(110) ordered Hf0.5Ti0.5N surface (No. 123), 6.5 Å thick film / LDA / DOS near E_F (about ±0.2 eV): 0.441 states/eV per atom
(110) cubic AlSb surface, 11.0 Å thick film / PET-OMAD-S (machine-learned potential) / surface energy per unit area: 0.61 J/m^2
SnGeTe2 (P4/mmm) / PBE / bulk elastic modulus: 45 GPa
(11-20) LuLaO3 surface (No. 156), 5.6 Å thick film / PBE / electron affinity (EA): 1.50 eV
(110) AlInCuMn surface (No. 99), 8.4 Å thick film / PBE (remark: doubtful) / spin polarisation of the electronic states near the Fermi level: -39.96 %
(111) Ag3Ti surface (No. 221), 9.4 Å thick film / PET-OMat-S (machine-learned potential) / surface energy per unit area: 0.83 J/m^2
SnSb2Te4 (R-3m), sheet, 1 layer / LDA / E_vac − E_VBM: 5.00 eV
Mg2H2O3 (No. 164), 2D slab, number of layers: 2 / LDA / E_vac − E_VBM: 3.92 eV
cubic Na3SbSe4 / PBEsol / a-axis lattice constant: 7.407 Å [experiment: a = 7.48 Å (powder XRD)]
ordered W0.75Mo0.25Si2 (No. 65), neutral V_W (site 2 of 2), periodic cell with 36 atoms / PW91 / DOS near E_F (about ±0.4 eV): 0.133 states/eV per atom
(010) SnCu2Au surface (No. 63), 9.6 Å thick film / PET-OMAD-S (machine-learned potential) / surface energy per unit area: 0.80 J/m^2
(110) zinc-blende AlP surface, 5.8 Å thick film / r2SCAN / E_vac − E_VBM: 5.79 eV
GaIn3TeSe3 (No. 156), Br_Te, 1 of 4 replaced / PBE+D3(BJ) / energy of substitution: -0.32 eV
ZnMg5O6 (No. 12), neutral V_Mg (site 3 of 3), periodic cell with 24 atoms / r2SCAN / net spin magnetisation per cell: 2 μ_B / highest spin moment of any atom: 0.254 μ_B
GaAlIn2SSe3 (No. 156), Ge_Al, 1 of 4 replaced / RPBE+D3 (remark: doubtful: the moment doesn't fit the electron count, so bands are partly filled on this k-mesh) / net spin magnetisation per cell: 0.556 μ_B / highest spin moment of any atom: 0.110 μ_B
WSSe (No. 160), 2D slab, number of layers: 3 / PBE+D3(BJ) (remark: doubtful: the gap is so narrow that the bands may be inverted) / m_e*: 0.64 m0
PdSi (P213), (001) surface, 4.9 Å film / PBE / DOS near E_F (about ±0.2 eV): 0.292 states/eV per atom
CuSnO2 (No. 99), 2D slab, 1 monolayer / LDA (remark: doubtful) / DOS near E_F (about ±0.2 eV): 0.256 states/eV per atom
ordered Si0.5Sn0.5 (No. 166) / PBEsol / a-axis lattice constant: 4.174 Å / c-axis lattice parameter: 21.22 Å
(100) rutile-type MgH2 surface, 6.8 Å thick film / HSE06@PBE / computed band gap: 4.32 eV
Sn4CuAg11 (No. 42) / r2SCAN / DOS near E_F (about ±0.4 eV): 0.266 states/eV per atom
stishovite (SiO2), (101) slab, 11.3 Å thick film / rVV10 / E_vac − E_VBM: 7.16 eV [experiment: SiO2 (amorphous): ionisation energy = 9.4 eV]
(010) GaAl2In3P3As3 surface (No. 8), 18.4 Å thick film / revPBE / E_vac − E_VBM: 5.03 eV
BiSbV2O8 (P422) / r2SCAN / m_e*: 0.86 m0